Task: estimate the r2SCAN+rVV10 result for Co2KSe2 in No. 139.
Answer: V/N 20 Å3/atom

Task: estimate the r2SCAN meta-GGA result for IrSiTi in No. 189.
Answer: V/N 14 Å3/atom

Q: What does r2SCAN meta-GGA give for Cl2CsCu in No. 140?
A: The V/N is 33 Å3/atom.

Q: What does r2SCAN+rVV10 give for barium hydroxychloride (Ba(OH)Cl) in No. 62?
A: The V/N is 18 Å3/atom.

Q: What does r2SCAN+rVV10 give for Se5TeTl3Tm in No. 8?
A: The V/N is 28 Å3/atom.

Task: estimate the DFT (PBE) result for Al4B12La3 in No. 123.
Answer: V/N 13 Å3/atom

Q: What does r2SCAN+rVV10 give for rock-salt LaO in Fm-3m?
A: The V/N is 17 Å3/atom.

Q: What does r2SCAN meta-GGA give for LaMoAsO in P4/nmm?
A: The V/N is 19 Å3/atom.

Task: estimate the r2SCAN+U result for Co2O6Te in No. 3.
Answer: V/N 10 Å3/atom

Q: What does rev-vdW-DF2 give for BrCl2Ga in No. 12?
A: The V/N is 31 Å3/atom.

Task: estimate the r2SCAN meta-GGA result for NbRh in Pmma.
Answer: V/N 16 Å3/atom
In the lab, NbRh (Pmma) shows a volume of 15.25 Å³/atom (diffraction).

Q: What does r2SCAN+rVV10 give for barium titanium sulfide (BaTiS3) in No. 186?
A: The V/N is 23 Å3/atom.
When BaTiS3 (P63/mmc) is measured, the volume is 22.92 Å³/atom (diffraction).

Task: estimate the r2SCAN meta-GGA result for Au5LaO8 in No. 82.
Answer: V/N 14 Å3/atom

Q: What does r2SCAN meta-GGA give for Sc2Si4Zr3 in No. 14?
A: The V/N is 19 Å3/atom.

Q: What does r2SCAN+U give for NaMnFeO3 in P3m1?
A: The V/N is 11 Å3/atom.

Q: What does r2SCAN+rVV10 give for As2Ba2Hg in No. 36?
A: The V/N is 32 Å3/atom.